First-principles data

- cubic Ti6ZnSi (space group Pm-3, No. 200): HSEsol polycrystalline Poisson's ratio ν (Hill average) 0.265, polycrystalline P-wave velocity 6.821 km/s, polycrystalline transverse sound velocity 3.855 km/s, θD^el 514.0 K
- monoclinic Al4N2PSb (space group Cm, No. 8): SevenNet-l3i5 (machine-learned potential) V/N 15 Å³ per atom
- rhombohedral silver hexafluorotantalate (AgTaF6) (space group R-3m, No. 166): PBEsol ΔEf -2.6 eV per atom
- columbite titanium(IV) oxide, -1.5% biaxial strain in the (001) plane, other dimensions held: HSE06 calculated band gap 4.3 eV [lab value: TiO2 (Pbcn): band gap 3.18 eV (powder, nanostructure, valence-loss EELS and UV-VIS diffuse reflectance)]